- SrCdAsI in R-3m: rVV10 calculated lowest direct bandgap 0.519 eV
- BaSi2 (barium silicide) in P6/mmm: SevenNet-0 (machine-learned potential) volume per atom 26 Å³/atom; vs experiment: volume = 26.87 Å³/atom (diffraction)
- RbCu3SSe in P3m1: GGA-PBEsol compression modulus 19 GPa
- YAlGe in P-6m2: r²SCAN formation energy from the elements -0.7 eV/atom